- Rb2Cd2SSe2 (space group C2/m): PET-OMAD-S (machine-learned potential) cell volume per atom 30.6 Å³/atom
- CuF3 (space group P6322): MACE-MPA-0 (machine-learned potential) cell volume per atom 11.4 Å³/atom
- HgTe (space group F-43m): LDA (remark: without LO-TO splitting) highest Γ-point phonon frequency 119 cm⁻¹; vs measured: HgTe (zinc blende, F-43m): highest zone-centre phonon = 116 cm⁻¹ (film, 1.5 K, resonant Raman scattering)
- Sr2ZrPdO6 (space group Fm-3m): r2SCAN+D3(BJ) direction-averaged optical dielectric constant 5.758, isotropically averaged refractive index n(λ → ∞) 2.400, birefringence (ne − no) 0.000
- SrGaB2O6 (space group R-3): LDA cell volume per atom 11.0 Å³/atom
- Mo2O3 (space group No. 167): HSE12s density of states N(E) averaged over approximately EF ± 0.2 eV 0.111 states/eV per atom
- Pb5Ge4Si3 (space group No. 156), using the Sn5Ge4Si3 cell parameters: HSE06 density of states N(E) averaged over approximately EF ± 0.4 eV 0.174 states/eV per atom
- AlWB4 (space group No. 191): HSE12s (remark: without LO-TO splitting) highest Γ-point phonon frequency 953 cm⁻¹
- NiNb4 (space group No. 69), at p = 4 GPa: PBEsol density of states N(E) averaged over approximately EF ± 0.2 eV 0.952 states/eV per atom
- In4PAs2Sb (space group R3m): LDA cell volume per atom 28.3 Å³/atom
- MgBa (space group No. 51): vdW-DF3-opt2 density of states N(E) averaged over approximately EF ± 0.4 eV 0.999 states/eV per atom
- Al3P2Sb (space group No. 156), -1.6% [11-20] uniaxial strain: PET-OMAD-S+D3(BJ) (machine-learned potential) strain-induced change in total energy 1.507 meV/atom, applied uniaxial stress (σ > 0 for tension) -1.314 GPa
- Al2Ga3N2P3 (space group No. 119): PBEsol cell volume per atom 16.0 Å³/atom
- AlGaTeS (space group No. 156), (0001) biaxial strain, ε = -2.4%: PET-OMAD-S+D3(BJ) (machine-learned potential) cell volume per atom 23.2 Å³/atom
- Pt2TiS3Se3 (space group No. 156): HSE06+D3(BJ) (remark: doubtful: it includes the strain energy of another functional's geometry) E_f -0.76 eV per atom
- NbTa2Mg3N6 (space group No. 12): HSE06 density of states N(E) averaged over approximately EF ± 0.4 eV 0.247 states/eV per atom
- Sn2CuBaGe (space group No. 107): PBEsol shear sound speed (polycrystalline) 2.179 km s⁻¹, elastic Debye temperature θD 250.3 K
- w-AlN: DD-r2SCANH calculated band-gap energy 6.55 eV; vs measured: band gap = 6.23 eV (300 K)
- Mg2BrI3 (space group No. 6), -1.5% [010] uniaxial strain: LDA strain-induced change in total energy 1.062 meV/atom, applied uniaxial stress (σ > 0 for tension) -0.758 GPa
- FeSi2 (space group P4/mmm), -1% uniaxial strain along [001]: PET-OMat-S (machine-learned potential) strain-induced change in total energy 1.563 meV/atom, applied uniaxial stress (σ > 0 for tension) -4.084 GPa
- Ni2W (space group No. 63): mBEEF E_f -0.06 eV per atom
- ilmenite NbLiO3: PBEsol (remark: without LO-TO splitting) highest Γ-point phonon frequency 774 cm⁻¹; vs measured: highest zone-centre phonon = 738 cm⁻¹ (powder, Raman scattering)
- Zr4CN3 (space group Pmmm): optB88-vdW density of states N(E) averaged over approximately EF ± 0.2 eV 0.328 states/eV per atom
- TiSi3C4 (space group No. 25), (001) biaxial strain, ε = -0.5%: r2SCAN+D3(BJ)-ATM static εr 13.7